With GW (G0W0@r2SCAN), we obtain for Sr2Ca2SbBr5 in Immm (start: r²SCAN) a calculated VBM–CBM gap of 2.96 eV.
Calculations on Tl2CdSiSe4 in I-42m with r2SCAN+rVV10 yield a calculated VBM–CBM gap of 1.05 eV.
With HSE06, we obtain for YBiBr6 in R3 a calculated VBM–CBM gap of 4.49 eV.
Calculations on RbBr2F in P4/mmm with G0W0 with spin-orbit coupling yield a calculated VBM–CBM gap of 4.29 eV.
With r²SCAN, we obtain for Mo2Zn9Al3 in P-3m1 a calculated VBM–CBM gap of 0.00 eV.
Experiment gives Cu2ZnSiTe4 (I-42m) a band gap of 1.47 eV (tetragonal). With HSE06, we obtain for stannite Cu2ZnSiTe4 in I-42m a calculated VBM–CBM gap of 1.02 eV.
Calculations on Rb2S3 in Cmc21 with HSE06 yield a calculated VBM–CBM gap of 2.39 eV.
With HSE06, we obtain for Sn(NH2)2F2 in C2/m a calculated VBM–CBM gap of 4.73 eV.
Calculations on NaAlPo2 in I4/mcm with G0W0 with spin-orbit coupling yield a calculated VBM–CBM gap of 1.41 eV.
Measurements on CaZnOS (P63mc) find an optical gap of 4.5 eV (the peak of the host exciton's band, not its onset, at 10 K, by luminescence excitation spectroscopy, on a powder). With HSE06, we obtain for CaZnOS in P63mc a calculated VBM–CBM gap of 4.04 eV.
With HSE06, we obtain for Tl2SnCl4F2 in C2/m a calculated VBM–CBM gap of 3.98 eV.
Calculations on PbLaAlS4 in P21 with an optimally tuned hybrid with spin-orbit coupling yield a calculated VBM–CBM gap of 3.42 eV.
Calculations on antimony(III) phosphate in P21/m with DD-r2SCANH with spin-orbit coupling yield a calculated VBM–CBM gap of 6.82 eV.
As measured, MgWO4 (wolframite, monoclinic, P2/c) has a band gap of 4.06 eV. With HSE06, we obtain for magnesium tungsten oxide in C2/m a calculated VBM–CBM gap of 5.18 eV.
With HSE06, we obtain for KAcSn2O6 in Cm a calculated VBM–CBM gap of 3.07 eV.
In experiments on CuInSnSe4 (tetragonal), the band gap is 0.71 eV. Calculations on CuInSnSe4 in I-4 with HSE06 yield a calculated VBM–CBM gap of 1.27 eV.
Calculations on CsLi2TlCl4 in P-4m2 with HSE06 yield a calculated VBM–CBM gap of 4.90 eV.
With HSE06, we obtain for AgSnSeI in P3m1 a calculated VBM–CBM gap of 1.49 eV.
Calculations on RhAsTe in P213 with HSE06 yield a calculated VBM–CBM gap of 1.02 eV.
With r²SCAN, we obtain for CsYMgTe3 in Cmcm a calculated VBM–CBM gap of 2.13 eV.
With HSE06, we obtain for CaZn(SeCN)4 in P1 a calculated VBM–CBM gap of 4.08 eV.
Calculations on BaBiO2I in Cmcm with HSE06 yield a calculated VBM–CBM gap of 4.00 eV.
With HSE06+D3, we obtain for KSb4F13 in I4/m a calculated VBM–CBM gap of 6.09 eV.
Calculations on CuGaCl4 in P-42c with rev-vdW-DF2 yield a calculated VBM–CBM gap of 1.78 eV.